SrP in P-62m, #189 by DFT (r2SCAN) => net spin moment 0.00 μB per atom
LiMn2Zn2P3 in Cm by hybrid DFT (HSE06) => calculated band gap 1.50 eV
Cs2SnBi2 in P42/mcm, #132 by hybrid DFT (HSE06) => calculated smallest valence-to-conduction band separation at the same k-point 0.70 eV, mass per unit volume 5.21 g/cm3, energy relative to competing phases 45 meV per atom
BeInAlTe4 in I-4, #82 by HSEsol => calculated band gap 1.69 eV
PbN2S2 in P212121, #19 by r2SCAN+rVV10 => net spin moment 0.00 μB per atom
Cs3Sb in P63/mmc by HSE06+D3 => calculated band gap 0.16 eV [experimental value: Cs3Sb (alloy, Fd-3m): band gap = 1.6 eV (300 K)]
Li5Ir2Ga3 in R-3m, #166 by DFT (r2SCAN) => ΔE_f -0.44 eV atom⁻¹
CaTa2S4 in Pnnm, #58 by DFT (r2SCAN) => G 58 GPa, Young modulus 144 GPa